Calculated properties

| Formula | Symmetry | Method | Remark | Static dielectric constant | lab value |
|---|---|---|---|---|---|
| ordered ZnSi0.75Ge0.25N2 | P1, #1 | r2SCAN | - | 9 | - |
| ordered In0.5Ga0.5ScO3 | Cm, #8 | PBEsol | - | 16 | - |
| NaC | Immm | PBEsol | - | 6 | - |
| ordered TiCoSb0.25As0.75 | P-43m, #215 | PBE | doubtful | 31 | - |
| N4PbSi2 | Cc, #9 | PBE | doubtful | 18 | - |
| ordered Ta0.75Nb0.25NO | Cm, #8 | PBE | - | 48 | - |
| ZnCdIn4O8 | F-43m | PBE | doubtful | 12 | - |
| layered LiCoO2 | R-3m | PBEsol | doubtful | 16 | - |
| ordered Mg0.25Cd0.25Zn0.5O | Amm2, #38 | PBE | doubtful | 10 | - |
| CsRbCl2 | P4/mmm | PBEsol | - | 6 | - |
| perovskite potassium magnesium trifluoride | Pm-3m, #221 | PBEsol | - | 7 | static permittivity 5.39 (single crystal, infrared reflectivity at room temperature) |
| BeTe | F-43m | r2SCAN | - | 8 | - |
| ordered MgSn0.5Si0.5N2 | Pc, #7 | PBEsol | - | 9 | - |
| Na4Br3Cl | Pm-3m | PBE | - | 8 | - |
| ordered Sc0.6In0.4N | Immm, #71 | PBEsol | doubtful | 45 | - |
| Cs2F2GaH4Li | C2/m, #12 | PBEsol | - | 9 | - |
| ordered Sc0.8In0.2N | Immm, #71 | PBEsol | doubtful | 47 | - |
| NaLiCl2 | P4/mmm | PBEsol | - | 48 | - |
| ordered Mg0.25Cd0.5Zn0.25Te0.25Se0.75 | P1, #1 | PBEsol | doubtful | 10 | - |
| ordered In0.5Ga0.5Se | Pmn21, #31 | PBEsol | doubtful | 22 | - |
| HgN2Ti | P3m1, #156 | PBE | doubtful | 24 | - |
| CrVO4-type InPO4 | Cmcm | PBEsol | - | 9 | - |
| Ca2N2Zn | I4/mmm, #139 | r2SCAN | - | 14 | - |
| Al4As3Sb | Amm2 | PBE | doubtful | 12 | - |
| rubidium hexachlorotellurate(IV) | Fm-3m, #225 | r2SCAN | - | 8 | - |
| CuAlNCl | P3m1 | PBE | - | 13 | - |
| Cd2P3Cl | C2/c | PBE | - | 15 | - |
| ordered Na0.5Li0.5Ta0.5Nb0.5O3 | R3, #146 | PBEsol | - | 18 | - |
| rock-salt zinc(II) oxide | Fm-3m, #225 | PBEsol | - | 25 | ZnO (P63mc): static permittivity 9.26 |
| ScInGa2N4 | P2/m | PBEsol | doubtful | 55 | - |
| ordered Al0.625In0.375P0.75As0.25 | C2, #5 | PBE | - | 12 | - |
| O6Sn5Zn | Pmm2, #25 | PBE+D3(BJ) | - | 18 | - |